At the r²SCAN+D3(BJ) level, a 2D sheet of MoNb₂Te₆ in C2/m (1 layer) shows a theoretical band gap of 0.00 eV. At the SG4 level, ordered AgSn₀.₅Si₁.₅As₃ in P1 shows a theoretical band gap of 0.00 eV. According to HSE12s, ScTe₂Y₂ in P4/mbm has a theoretical band gap of 0.00 eV. According to HSE06, ClF₃HNa₅ in Cm has a theoretical band gap of 5.31 eV. According to HSE06, the (010) surface of Ba2HfOS3 in Immm (7.5 Å film) has a theoretical band gap of 2.04 eV. At the MS-PBEl level, a MoP₂(100) slab in Cmc2₁ (4.7 Å film) shows a theoretical band gap of 0.00 eV. Measurements on bulk MoP2 (orthorhombic Cmc21) find a band gap of 0 eV (metallic, no gap). According to HSE06, a GePtYb(001) slab in Pnma (7.4 Å film) has a theoretical band gap of 0.00 eV. Measurements on bulk GePtYb (Pnma) find a band gap of 0 eV (a metal, no gap). At the r2SCAN level, the (11-20) surface of Pb3CdTe4 in R-3m (6.7 Å film) shows a theoretical band gap of 0.59 eV.